* chalcopyrite zinc germanium arsenide, uniaxially strained by +1% along [001]: DFT-LDA mean atomic volume 22.2 Å³ per atom; vs lab value: unstrained ZnGeAs2 (I-42d): volume 22.40 Å³/atom (diffraction)
* orthorhombic La2LuAl3S9 (space group Cmmm), at 6 gigapascals: MACE-MPA-0 (machine-learned potential) mean atomic volume 19.0 Å³ per atom
* orthorhombic MnFe2Pt4Ni5 (space group Pmm2), (100)-plane biaxial strain: +1%: DFT-LDA mean atomic volume 12.2 Å³ per atom
* orthorhombic InNbO4 (indium niobate) (space group Cmmm), at 15 gigapascals: PET-OMAD-S (machine-learned potential) mean atomic volume 11.5 Å³ per atom; vs lab value: InNbO4 (P2/c) at ambient pressure: volume 11.96 Å³/atom (diffraction)
* hexagonal CoAg (space group P-6m2): EAM (force field) mean atomic volume 14.3 Å³ per atom
* monoclinic ordered CoGe0.4Si0.6 (space group C2/m): MACE-MPA-0 (machine-learned potential) mean atomic volume 11.2 Å³ per atom
* orthorhombic ordered Ba0.5Sr0.5Zr0.5Ti0.5O3 (space group Pmm2), uniaxially strained by -0.8% along [001]: PET-OMAD-S+D3(BJ) (machine-learned potential) mean atomic volume 12.9 Å³ per atom
* trigonal GaAl2As3 (space group P3m1): DFT (PBE) mean atomic volume 23.7 Å³ per atom